Task: estimate the r2SCAN+rVV10 result for Sc3HgN [Pm-3m].
Answer: total magnetic moment per atom 0.00 μB per atom

Task: estimate the PBEsol result for Li<sub>2</sub>SbTe<sub>5</sub> [P4/mmm] (wavelength: 800, thickness: 10).
Answer: reflectance contrast between polarisations at 800 nm 4 points

Q: What does r2SCAN give for La2CI [P63/mmc]?
A: The total magnetic moment per atom is 0.00 μB per atom.

Task: estimate the r2SCAN result for rhombohedral Cr2Se3 [R-3].
Answer: maximum atomic magnetic moment μ<sub>max</sub> 3.03 Bohr magnetons, μ_0M_s 0.68 T, modulus of the electron spin polarization P(E<sub>F</sub>) 100 % and ferromagnetic stabilization energy relative to the lowest competing magnetic order 15 meV per magnetic atom
Measurements on it find an ordered moment of 2.6 μB (for Cr, 6.5 K, quoted from the magnetic structure study of Adachi et al.).

Task: estimate the perturbation theory for the dielectric response (r2SCAN) result for KScSeS [P2/m].
Answer: high-frequency dielectric constant ε<sub>∞</sub> used in the polaron model 5.48

Q: What does r2SCAN give for CaCu5-type SrCu<sub>5</sub> [P6/mmm]?
A: The cell volume per atom is 15.7 Å3/atom.
When it is measured, the volume is 16.21 Å³/atom (diffraction).

Task: estimate the r2SCAN result for NaCa [Pm-3m].
Answer: computed band gap 0.00 eV

Task: estimate the PBEsol result for LuNiGa<sub>4</sub> [Cmcm].
Answer: total magnetic moment per atom 0.00 μB per atom

Task: estimate the r2SCAN result for CaNiC [P4<sub>2</sub>/mmc].
Answer: formation enthalpy -0.04 eV/atom

Task: estimate the HSE06 result for SrCu<sub>2</sub>O<sub>2</sub> [I4<sub>1</sub>/amd].
Answer: computed lowest direct bandgap 3.18 eV
When it is measured, the optical gap is 3.3 eV (tetragonal, direct, approximate).

Q: What does r2SCAN give for SrSbSeF [P2<sub>1</sub>/m]?
A: The photon-energy span of the hyperbolic band is 0.78 eV, the CIELAB chroma is 16, the lightness in CIE L*a*b* colour space is 67, the a* (CIE 1976 L*a*b*) is 10, the b* value is 12 and the α<sub>sol</sub> (flat surface) is 53 %.

Q: What does PBEsol, harmonic give for CsLa<sub>2</sub>CuTeS<sub>3</sub> [Cmcm] (element: Cu)?
A: The lowest Γ-point optical phonon frequency (PBEsol, negative if imaginary) is 40 1/cm, the highest Γ-point phonon frequency without LO-TO splitting (PBEsol) is 325 1/cm, the lowest phonon frequency at cell-doubling q-points (PBEsol, negative if imaginary) is 24 1/cm, the PBEsol frequency of the most unstable phonon mode (negative, or 0 if no mode is unstable) is 0 1/cm, the maximum phonon frequency (PBEsol) is 333 1/cm and the mean vibrational frequency calculated with the PBEsol functional is 141 1/cm.

Q: What does r2SCAN, of the electrons alone, at long wavelengths give for Li<sub>3</sub>VO<sub>4</sub> [P-43m]?
A: The refractive index n is 1.746 and the n<sub>max</sub> − n<sub>min</sub> is 0.000.

Task: estimate the r2SCAN result for LiUNbO<sub>6</sub> [P2<sub>1</sub>/c].
Answer: total magnetic moment per atom 0.00 μB per atom

Q: What does r2SCAN, of the electrons alone give for SnIBr [Pnma]?
A: The n<sub>max</sub> − n<sub>min</sub> is 0.337 and the refractive index n is 2.506.

Q: What does isotropic Eliashberg theory in PBEsol give for Ba2AgGa [Amm2]?
A: The isotropic Eliashberg T<sub>c</sub> is 1.8 K.